First-principles data

formula; space group; system; functional; remark; volume [Å³/atom]; expt.
InAuP2; P-4m2; -; PW91; -; 23.4; -
GeSi9C4; Cm; +1% (100) biaxial strain; DFT (PBEsol); -; 14.2; -
ZnTiFeO4; P4122; -; PBE+U; -; 11.5; -
monoclinic Cu2SnS3; -; +1.6% (100) biaxial strain; PBE+D3; -; 20.6; unstrained Cu2SnS3 (Cc): volume 20.06 Å³/atom (293 K, diffraction)
ScTiInC; P-6m2; -; DFT (PBEsol); -; 16.1; -
B2 PtAl; -; -; DFT (PBE); -; 14.7; -
Ti2CN; R-3m; +2.25% (0001) biaxial strain; GFN1-xTB (tight binding); -; 9.8; -
VReSTe3; P3m1; -; PBE+D3(BJ); -; 21.1; -
VPtTe4; P2/m; -; MACE-MPA-0 (machine-learned potential); -; 27.2; -
NbWAl10; P312; -; DFT (PBE); -; 15.9; -
MoSTe; R3m; +2.4% (0001) biaxial strain; PET-OMat-S+D3(BJ) (machine-learned potential); -; 20.8; -
Ti2MoCu3; P3m1; -; DFT-LDA; -; 13.3; -
Zn2SSe; R3m; -; Stillinger-Weber (force field); -; 21.4; -
Na2H2OTe; Pm; -; DFT (PBEsol); -; 17.7; -
In2TeS; Ima2; -; MACE-MPA-0 (machine-learned potential); doubtful: it relaxed to a cell whose proportions differ from the given one's by over 8%; 32.2; -
NaAs; P212121; at 2 gigapascals; DFT-LDA; -; 21.5; -
Cd; Fm-3m; -; DFT (PBEsol); -; 20.7; Cd (P63/mmc): volume 21.59 Å³/atom (diffraction)
CuCd3; Pm-3m; -; DFT (PBE); -; 19.1; -
TaP; P-6m2; at 10 GPa; r2SCAN+rVV10; -; 15.1; -
Mo2AlC MAX phase; -; -; DFT (PBE); -; 13.4; -
SnGe6C; P3m1; +2% uniaxial strain along [0001]; GFN1-xTB (tight binding); -; 22.0; -
Cu2AlGaO4; Imm2; -; r2SCAN meta-GGA; -; 10.4; -
Ti5NbC3N3; Cm; uniaxial strain ε = -1.6% along [100]; r2SCAN meta-GGA; -; 10.0; -
ZnTe; P63mc; -; WC; -; 28.0; ZnTe (F-43m): volume 28.22 Å³/atom (diffraction)